Calculated properties

Task: estimate the r²SCAN result for orthorhombic Mg$_{3}$YSi$_{4}$ (Amm2, orthorhombic).
Answer: volume 19.8 Å³ per atom

Task: estimate the r2SCAN+rVV10 result for orthorhombic LaAsTe (Pnma, orthorhombic).
Answer: volume 28.5 Å³ per atom
Experimentally, it has a volume of 28.05 Å³/atom (153 K, diffraction).

Q: What does r²SCAN give for Ca4YScN4 (P2/m)?
A: The volume is 18.9 Å³ per atom.

Q: What does r2SCAN+U give for orthorhombic CuLa$_{2}$O$_{4}$ (Cmce, orthorhombic)?
A: The volume is 13.7 Å³ per atom.
When it is measured, the volume is 13.58 Å³/atom (diffraction).

Q: What does r2SCAN+rVV10 give for rhombohedral Ti$_{2}$HfB$_{6}$ (R$\bar{3}$m, rhombohedral)?
A: The volume is 9.0 Å³ per atom.

Q: What does r²SCAN give for rhombohedral TiMg$_{2}$N$_{2}$F$_{2}$ (R$\bar{3}$m, rhombohedral)?
A: The volume is 10.7 Å³ per atom.

Q: What does r²SCAN give for hexagonal ZnCd$_{2}$Cu$_{3}$ (P6$_{3}$/mmc, hexagonal)?
A: The volume is 14.6 Å³ per atom.

Q: What does r²SCAN give for cubic Ir$_{2}$CdTe$_{4}$ (Fd$\bar{3}$m, cubic)?
A: The volume is 26.9 Å³ per atom.

Q: What does r²SCAN give for hexagonal SnAlSr (P6$_{3}$/mmc, hexagonal)?
A: The volume is 28.8 Å³ per atom.

Q: What does r²SCAN give for DyVO4 (I41/a)?
A: The volume is 11.8 Å³ per atom.
In experiments on DyVO4 (I41/amd), the volume is 13.34 Å³/atom (diffraction).

Q: What does PBEsol give for tetragonal Zr$_{2}$Mg$_{5}$Sb$_{4}$ (P$\bar{4}$m2, tetragonal)?
A: The volume is 24.1 Å³ per atom.

Task: estimate the HSE06+D3 result for trigonal AlAgP$_{2}$S$_{6}$ (P$\bar{3}$1c, trigonal).
Answer: volume 19.6 Å³ per atom

Task: estimate the r²SCAN result for monoclinic Ga$_{2}$SrO$_{4}$ (C2, monoclinic).
Answer: volume 14.6 Å³ per atom
Experiment gives Ga2SrO4 (P21/c) a volume of 14.42 Å³/atom (diffraction).

Task: estimate the r2SCAN+rVV10 result for monoclinic TaHg$_{2}$Bi$_{2}$O$_{4}$F$_{4}$ (P2$_{1}$/c, monoclinic).
Answer: volume 15.0 Å³ per atom

Q: What does r²SCAN give for monoclinic Bi$_{8}$SiF$_{6}$ (C2/c, monoclinic)?
A: The volume is 24.8 Å³ per atom.

Q: What does r²SCAN give for orthorhombic Zn$_{3}$Sc$_{7}$B$_{10}$ (Amm2, orthorhombic)?
A: The volume is 11.9 Å³ per atom.

Q: What does HSE06 give for tetragonal HgCu$_{2}$O$_{2}$ (P4$_{1}$2$_{1}$2, tetragonal)?
A: The volume is 14.7 Å³ per atom.

Q: What does HSE06 give for monoclinic Bi$_{3}$LaTe$_{6}$ (C2/m, monoclinic)?
A: The volume is 38.7 Å³ per atom.

Q: What does r2SCAN+rVV10 give for trigonal HfMg$_{2}$N$_{2}$ (P$\bar{3}$m1, trigonal)?
A: The volume is 13.3 Å³ per atom.

Task: estimate the r2SCAN+rVV10 result for trigonal V$_{2}$TaSe$_{6}$ (P$\bar{3}$1m, trigonal).
Answer: volume 21.6 Å³ per atom

Q: What does r²SCAN give for tetragonal GaMg$_{2}$SbN$_{4}$ (I$\bar{4}$, tetragonal)?
A: The volume is 12.9 Å³ per atom.

Task: estimate the r²SCAN result for Li3TaO4 (P2/c).
Answer: volume 9.3 Å³ per atom
In the lab, Li3TaO4 (P2/c) shows a volume of 9.40 Å³/atom (diffraction).

Q: What does r²SCAN give for Zr4Mo3Re3Tc2 (Amm2)?
A: The volume is 17.6 Å³ per atom.

Q: What does r²SCAN give for hexagonal PbSb (P6$_{3}$/mmc, hexagonal)?
A: The volume is 32.0 Å³ per atom.

Q: What does r²SCAN give for hexagonal CoLuGe (P$\bar{6}$2m, hexagonal)?
A: The volume is 17.0 Å³ per atom.

Task: estimate the r²SCAN result for cubic IrNaCs$_{2}$F$_{6}$ (Fm$\bar{3}$m, cubic).
Answer: volume 16.7 Å³ per atom

Q: What does r²SCAN give for monoclinic TaMg$_{2}$La$_{3}$O$_{9}$ (P2$_{1}$/c, monoclinic)?
A: The volume is 12.7 Å³ per atom.

Q: What does r²SCAN give for hexagonal InMg$_{2}$N (P6$_{3}$/mmc, hexagonal)?
A: The volume is 18.0 Å³ per atom.

Q: What does HSE06+D3 give for B2O3 (P212121)?
A: The volume is 11.5 Å³ per atom.
When B2O3 (P3121) is measured, the volume is 9.05 Å³/atom (diffraction).

Task: estimate the r²SCAN result for tetragonal Pb$_{5}$Ca (P4/mmm, tetragonal).
Answer: volume 30.3 Å³ per atom

Task: estimate the r²SCAN result for cubic IrCoFe$_{2}$ (Fm$\bar{3}$m, cubic).
Answer: volume 12.7 Å³ per atom

Task: estimate the r²SCAN result for PtI2 (I4/mmm).
Answer: volume 35.2 Å³ per atom